Simulation summary

Q: What does rMS-RPBEl give for Hf6PtAl2 (space group P-62m, No. 189) (-3% biaxial strain in the (11-20) plane)?
A: The volume is 19.3 Å³ per atom.

Q: What does DFT-PBEsol give for SiC2N4 (space group Pn-3m) (at 2 GPa)?
A: The volume is 20.8 Å³ per atom.

Task: estimate the PET-OMat-S (machine-learned potential) result for SrZn2P2 (space group P-3m1).
Answer: volume 20.9 Å³ per atom

Q: What does DFT-HSE06 give for aluminum selenide (space group Cc, No. 9)?
A: The volume is 25.5 Å³ per atom.
In the lab, Al2Se3 (Cc) shows a volume of 24.63 Å³/atom (diffraction).

Q: What does DFT (LDA) give for InGa2AlAs4 (space group Amm2, No. 38)?
A: The volume is 23.5 Å³ per atom.

Q: What does vdW-DF-cx give for ScRhNiLi (space group F-43m, No. 216)?
A: The volume is 13.9 Å³ per atom.

Q: What does DFT-r2SCAN give for tetrapalladium sulfide (space group P-421c, No. 114) (-1% uniaxial strain along [110])?
A: The volume is 14.9 Å³ per atom.

Task: estimate the DFT-PBEsol result for Cd4Hg3S6Se (space group R3m, No. 160).
Answer: volume 25.4 Å³ per atom

Q: What does DFT-PBEsol give for Cs2LiAuF6 (space group I4/mmm, No. 139)?
A: The volume is 17.4 Å³ per atom.

Task: estimate the r2SCAN+rVV10 result for BaSrNb2O6 (space group Fm-3m, No. 225) (at 10 GPa).
Answer: volume 12.8 Å³ per atom

Q: What does PET-MAD-S 1.6+D3(BJ) (machine-learned potential) give for zircon-type ZrSiO4?
A: The volume is 10.9 Å³ per atom.
In experiments on it, the volume is 10.88 Å³/atom (diffraction).

Task: estimate the MACE-MPA-0 (machine-learned potential) result for wurtz-stannite MgCu2SiSe4.
Answer: volume 22.6 Å³ per atom
In the lab, MgCu2SiSe4 (Pmn21) shows a volume of 21.98 Å³/atom (293 K, diffraction).

Q: What does DFT-PBEsol give for AuSb (space group P21/m)?
A: The volume is 21.8 Å³ per atom.

Q: What does BEEF-vdW give for LiAgGa2Se4 (space group I-42m, No. 121)?
A: The volume is 25.1 Å³ per atom.

Task: estimate the EAM (force field) result for CuAl (space group P6/mmm, No. 191).
Answer: volume 16.7 Å³ per atom
In experiments on CuAl (C2/m), the volume is 14.03 Å³/atom (diffraction).

Task: estimate the DFT-r2SCAN result for Cu3SbS2Te2 (space group Cmm2).
Answer: volume 23.2 Å³ per atom

Task: estimate the PET-OMat-S (machine-learned potential) result for Sr3Ca3CoCu2Al3 (space group Cm, No. 8).
Answer: volume 31.0 Å³ per atom

Task: estimate the DFT-PBEsol result for MoGaB4 (space group P6/mmm, No. 191).
Answer: volume 9.4 Å³ per atom

Q: What does r2SCAN+D3(BJ) give for Cr2CP2 (space group R-3m, No. 166)?
A: The volume is 10.8 Å³ per atom.

Q: What does DFT (LDA) give for SnGe3 (space group P-4m2, No. 115)?
A: The volume is 25.6 Å³ per atom.

Q: What does mBEEF give for NbVW2 (space group Fm-3m, No. 225)?
A: The volume is 15.3 Å³ per atom.

Task: estimate the OFR2 result for PtAuIn (space group Imma).
Answer: volume 20.7 Å³ per atom

Q: What does DFT-PBEsol give for CaRhSi3 (space group I4mm)?
A: The volume is 16.9 Å³ per atom.

Task: estimate the PET-MAD-S 1.6 (machine-learned potential) result for BaRhCu2 (space group R3m, No. 160).
Answer: volume 21.5 Å³ per atom